ZrTe (space group P-6m2), +1.5% [1-100] uniaxial strain | PBEsol | average vF: 2.830 10⁵ m/s | elastic strain energy: 1.470 meV/atom | uniaxial stress σ (positive in tension): 1.388 GPa
Mo4Zr4SiGe3 (space group Pm) | r²SCAN | E_form: -0.68 eV atom⁻¹
SnIrRuMg (space group F-43m) | WC | mean density of states in a window of roughly ±0.2 eV centred on EF: 0.380 states/eV per atom | average vF: 6.819 10⁵ m/s
TiSiO4 (space group Cmmm) | r²SCAN | conduction-band effective mass: 0.92 m_0
Co2RuV (space group P4/mmm) | PET-OMat-S (machine-learned potential) | E_form: -0.14 eV atom⁻¹
Mg2CdZnS4 (space group P3m1) | MACE-MPA-0 (machine-learned potential) | E_form: -1.06 eV atom⁻¹
Ag7Mo (space group I4/mmm) | HISS (remark: not the ground state) | mean density of states in a window of roughly ±0.4 eV centred on EF: 0.260 states/eV per atom | largest local magnetic moment (spin contribution): 3.656 μ_B
In2Ga2PSb3 (space group P3m1), at 6 GPa | r2SCAN0 | cell volume per atom: 26.6 Å³ per atom
cinnabar (HgS) (space group P3_221) | rev-vdW-DF2 | calculated VBM–CBM gap: 1.24 eV [experiment: band gap 2.0 eV (α (cinnabar, hexagonal))]
FeMn4Hf5 (space group P4/mmm) | r²SCAN | mean density of states in a window of roughly ±0.2 eV centred on EF: 1.278 states/eV per atom | spin polarization around the Fermi energy: -51.02 % | largest local magnetic moment (spin contribution): 3.442 μ_B
Ti4PdCu (space group Cmmm) | vdW-DF2 | mean density of states in a window of roughly ±0.2 eV centred on EF: 0.617 states/eV per atom | E − E(P4/mmm): -2.43 meV/atom
C6N4 (space group Pm-3m) | HSE06+D3(BJ) | B0: 416 GPa
PtSeTe, two-dimensional structure | LDA (remark: doubtful) | mean density of states in a window of roughly ±0.2 eV centred on EF: 0.487 states/eV per atom
GeSnO3 (space group Pm-3m) | HSE06 | strong-absorption onset (α = 10 μm⁻¹): 4.187 eV | spectral reflectance at 589 nm: 17.33 % | optical extinction coefficient at a wavelength of 589 nm: 0.000 | n at 193 nm: 1.740 | optical extinction coefficient at a wavelength of 193 nm: 2.026
GaNb2C MAX phase, -1% [0001] uniaxial strain | r²SCAN | cell volume per atom: 14.4 Å³ per atom
SrSbVO5 (space group P-1) | HSE06 | calculated direct gap Eg,dir: 3.785 eV
ZnCu2GeS4 (space group Fmm2) | PET-MAD-S 1.6 (machine-learned potential) | cell volume per atom: 18.6 Å³ per atom
Pd2Ge (space group P4/nmm) | PET-MAD-S 1.6 (machine-learned potential) | cell volume per atom: 15.5 Å³ per atom
Fe3Sn (space group P63/mmc), spins parallel | PBEsol | cell volume per atom: 13.2 Å³ per atom [experiment: Fe3Sn (P63/mmc): volume 13.98 Å³/atom (diffraction)]
Ca3Au2AgAl3 (space group P-62m), on the lattice of Ca3Au2AgIn3 | PBEsol (remark: doubtful) | mean density of states in a window of roughly ±0.2 eV centred on EF: 0.550 states/eV per atom
Ir2NiCu5 (space group C2/m), on the lattice of Co2NiCu5 | PBEsol | average nearest-neighbor distance: 2.404 Å | mean distance between the iridium site and the 14 closest atoms: 2.593 Å
PbMg4S3Se2 (space group Imm2) | r2SCAN+rVV10 | conduction-band effective mass: 1.19 m_0
Pb2CaTe3 (space group Immm) | BLYP | calculated VBM–CBM gap: 1.24 eV
In5GaAl2N2P6 (space group Cm), -1% uniaxial strain along [001] | PBEsol | cell volume per atom: 20.8 Å³ per atom
AlCuAg2S4 (space group I-4) | r²SCAN | volumetric mass density: 4.401 g/cc | average nearest-neighbor distance: 2.316 Å | unit-cell parameter a: 5.562 Å | unit cell dimension c: 10.60 Å | mean distance between the sulfur site and the 4 closest atoms: 2.377 Å
Be4Cd2Se3Te3 (space group P3m1) | LDA | conduction-band effective mass: 0.14 m_0
MoWNbTe6 (space group Cm) | r2SCAN+rVV10 | cell volume per atom: 25.9 Å³ per atom
C4H5BrN2O (space group P-1), at 3 GPa | r2SCAN+D4 | hole conductivity effective mass (directional harmonic mean): 2.453 m_0
Al3GaAs4 (space group P-43m) | PBEsol | volumetric mass density: 4.085 g/cc | average nearest-neighbor distance: 2.459 Å | unit-cell parameter a: 5.678 Å | mean distance between the arsenic site and the 4 closest atoms: 2.459 Å
Sr3Ag2Zn2P4 (space group P-3m1), -1.2% biaxial strain in the (10-10) plane | HSE06 | calculated VBM–CBM gap: 0.00 eV
C6H10Cl4N4Pt (space group P-1), at p = 0.5 GPa | r2SCAN+rVV10 (remark: doubtful) | hole conductivity effective mass (directional harmonic mean): 3.982 m_0
NbHfSr2Se6 (space group P4/mmm) | revTPSS | cell volume per atom: 26.9 Å³ per atom